[DFT-PBE] A-type Pr2O3, uniaxial strain ∥ [1-100]: -4.5%: total magnetic moment per atom = 0.80 μ_B/atom
[DFT (LDA)] Mo2STe3 (No. 156), -2% equibiaxial strain in (0001): hole conductivity effective mass (directional harmonic mean) = 1.565 m₀
[DFT-PBE] IrCoNi2Al4 (Pmmm): DOS near E_F (about ±0.2 eV) = 0.449 states/eV per atom
[DFT-PBE] AlSc3O6 (No. 8), at the lattice parameters of Ga3AlO6: hole conductivity effective mass (directional harmonic mean) = 1.892 m₀
[DFT-PBEsol] GaAlO3 (No. 161), -2% equibiaxial strain in (11-20): calculated band gap = 4.05 eV [experiment: GaAlO3 (alloy, R-3c): band gap = 6.45 eV (film, XPS energy-loss onset)]
[DFT-PBE] cubic AlF3 (remark: without LO-TO splitting): top zone-centre optical mode = 627 cm⁻¹
[DFT-PBEsol] ZnHgS2 (No. 156), uniaxial strain ∥ [11-20]: +3%: atomic volume = 22.4 Å³/atom
[DFT-PBE] Al4P3As (No. 38), +2% biaxial (001) strain at constant perpendicular cell length (remark: without LO-TO splitting): top zone-centre optical mode = 397 cm⁻¹